## NbTi3O8 (Cmmm)
MACE-MPA-0 (machine-learned potential) results
K0: 187 GPa

## Hf6CN5 (P-3m1), +1% uniaxial strain along [1-100]
PET-OMat-S (machine-learned potential) results
E_strained − E_unstrained: 1.258 meV/atom
uniaxial stress σ (positive in tension): 3.389 GPa

## In3GaSe3S, two-dimensional structure, -1.5% biaxial strain in its plane
HSE06 results
remark: doubtful
electron affinity (EA): 4.00 eV

## ScTi3N4 (Pm-3m)
PBEsol results
density of electronic states g(E) within roughly 0.2 eV on either side of the Fermi level: 0.380 states/eV per atom

## H2SeO4 (P212121), +1% uniaxial strain along [010]
r2SCAN+D3(BJ) results
volume: 10.9 Å3/atom
observed: unstrained H2SeO4 (P212121): volume = 11.54 Å³/atom (diffraction)

## ordered Ta0.5Nb0.5C (P-6m2)
r2SCAN results
density of electronic states g(E) within roughly 0.4 eV on either side of the Fermi level: 0.705 states/eV per atom

## VW2TaO8 (Cmm2)
SevenNet-0 (machine-learned potential) results
remark: doubtful: it relaxed to a cell whose proportions differ from the given one's by over 8%
lowest optical phonon frequency at Γ (imaginary shown as negative): 83.57 cm^-1

## SnGeSi2O8 (Pm)
PBE results
enthalpy of formation: -1.98 eV per atom

## GeHf2N4 (Pm)
PBE results
avg. NN distance at the Hf site (4 neighbors): 2.055 Å

## Li2NiAlO4 (C2/m), +1.5% biaxial strain in the (001) plane
PBEsol results
a-axis length: 9.763 Å
cell parameter along the b axis: 2.885 Å
unit-cell edge length c: 4.821 Å
density ρ: 4.076 g/cm³
average nearest-neighbor distance: 1.924 Å
distance from nickel to the closest atom in its first coordination shell: 1.908 Å

## MgSnO3 (R32)
PBEsol results
enthalpy of formation: -2.19 eV per atom

## NaLaTi2O6 (P4/mmm), +1.2% uniaxial strain along [010]
SevenNet-0 (machine-learned potential) results
volume: 12.1 Å3/atom